Simulation summary

YCuIn (P-62m), no spin by r2SCAN => shear modulus 48 GPa, Young's modulus 121 GPa
trigonal V2CH (P-3m1, no. 164) by r2SCAN => net magnetic moment 0.0 μB per atom
monoclinic CdP4 (P21/c, no. 14) by HSE06 => theoretical band gap 1.0 eV [lab value: band gap = 1.0 eV (monoclinic)]
cubic AlIn3Pd4 (Pm-3m, no. 221) by r2SCAN => net magnetic moment 0.0 μB per atom
Mn5Fe2O4S4 (I-4m2) by r2SCAN => formation energy -1.3 eV per atom
TlBiPo2 (P63/mmc) by HSE06 with spin-orbit coupling => narrowing of HSE06's band gap by spin-orbit coupling 0.42 eV
monoclinic AgCl6FeNa2 (P21/c, no. 14) by r2SCAN+U+rVV10 => largest atomic moment 4.03 μB, magnetisation 0.00 T, lead of parallel spins over the best other order -15 meV per magnetic atom
FeBrF2 (P4/nmm) by r2SCAN with spin-orbit coupling, self-consistent => self-consistent anisotropy constant K in r2SCAN -5.35 MJ/m³, self-consistent anisotropy energy per magnetic atom in r2SCAN -2.701 meV
ScSeCl (Pmmn) by PBE => density 3.07 g/cm³, energy above competing phases 8 meV/atom, cohesive energy 4.64 eV/atom
rhombohedral Ag3Bi2Cs2Rb (R-3m, no. 166) by HSE06 => theoretical band gap 1.6 eV
orthorhombic FTl (Pbcm, no. 57) by PBE0 => volume 25 Å³ per atom [lab value: volume = 21.68 Å³/atom (diffraction)]
orthorhombic NO3Tl (Pmmn, no. 59) by HSE06 => theoretical band gap 4.1 eV